Simulation summary

Within PBEsol, Ni3Ru3IrMo [No. 115] is found to have a formation energy of 0.04 eV/atom.
C5H8F4N2O [No. 15] (at 2 GPa) was studied in DD-RSH-CAM, where its computed lowest direct bandgap equals 9.837 eV.
Within SevenNet-0 (machine-learned potential), Na2UF6 [P321] is found to have a V/N of 13.3 A^3/atom. When Na2UF6 (P3) is measured, the volume is 13.01 Å³/atom (diffraction).
C6Cl2N4S2 [P21/c] was studied in HSE06+D3 (remark: doubtful), where its harmonic mean of the directional hole effective masses equals 3.723 m_0.
CsCl-type RuHf (+1.5% uniaxial strain along [111]) was studied in PET-MAD-S 1.6 (machine-learned potential), where its strain energy equals 1.798 meV atom⁻¹ and its axial stress under uniaxial loading (tensile positive) equals 2.316 GPa.
Within r2SCAN, CaCo2As2 [I4/mmm] is found to have a V/N of 16.2 A^3/atom.
SnZr2 [No. 139] was studied in OFR2, where its V/N equals 22.4 A^3/atom.
Ni2AgAl4 [R3m] was studied in r²SCAN+rVV10 (remark: doubtful: it includes the strain energy of another functional's geometry), where its formation energy equals -0.15 eV/atom.